First-principles data

Calculations on Ga3La3Pt8 (C2/m) with r²SCAN yield a volume of 19.6 Å³ per atom.
Calculations on Co4Si2Ti (P4_2/mnm) with r²SCAN yield a volume of 12.1 Å³ per atom.
With r2SCAN+U, we obtain for Cu3Mn4O12 (Im-3) a volume of 9.5 Å³ per atom.
Calculations on FeGa2Ir4Mg (P4/mmm) with r²SCAN yield a volume of 13.8 Å³ per atom.
Calculations on CaCs2Sb2Yb (P-4m2) with r2SCAN+rVV10 yield a volume of 42.1 Å³ per atom.
Calculations on NiO8S2 (R3) with r2SCAN+U yield a volume of 13.8 Å³ per atom.
Calculations on MoV6W3 (P2_1/m) with r²SCAN yield a volume of 14.2 Å³ per atom.
Calculations on AuCaIn4 (Cmcm) with r²SCAN yield a volume of 24.5 Å³ per atom.
With r2SCAN+rVV10, we obtain for Pb2RaSe3 (Immm) a volume of 32.4 Å³ per atom.
Calculations on V4CrIr (Cmmm) with r²SCAN yield a volume of 13.0 Å³ per atom.
With r2SCAN+rVV10, we obtain for BiFeLa3 (Amm2) a volume of 30.0 Å³ per atom.
Calculations on Cs2ReBrCl5 (I4mm) with r2SCAN+rVV10 yield a volume of 30.0 Å³ per atom.
Calculations on Al2S4Sn (Cccm) with r²SCAN yield a volume of 22.7 Å³ per atom.
With r²SCAN, we obtain for La7Rh2Te2 (Cm) a volume of 31.7 Å³ per atom.
Calculations on Cu4Pt5Zn (P4/mmm) with r²SCAN yield a volume of 13.6 Å³ per atom.
Calculations on AgAl3B4O12 (R32) with r²SCAN yield a volume of 8.9 Å³ per atom.
Calculations on AgCaGe2 (Pnma) with r²SCAN yield a volume of 21.3 Å³ per atom.
Calculations on Cu3MnNi4 (P2/c) with r²SCAN yield a volume of 11.2 Å³ per atom.
With r²SCAN, we obtain for CSb3Ti5 (P6_3/mcm) a volume of 16.8 Å³ per atom.
Calculations on Sr2NiAs3 (Fmmm) with r²SCAN yield a volume of 23.9 Å³ per atom.
With r2SCAN+rVV10, we obtain for CH2ClHgN5 (P2_1/c) a volume of 12.0 Å³ per atom. When it is measured, the volume is 12.29 Å³/atom (296 K, diffraction).
With r²SCAN, we obtain for IrNb3Te6 (P6_322) a volume of 24.3 Å³ per atom.
Calculations on C14H18F4I2N2S2 (P-1) with r2SCAN+rVV10 yield a volume of 10.6 Å³ per atom. Experiment gives it a volume of 11.21 Å³/atom (180 K, diffraction).
With r2SCAN+rVV10, we obtain for CrCsTe2 (R3m) a volume of 32.1 Å³ per atom.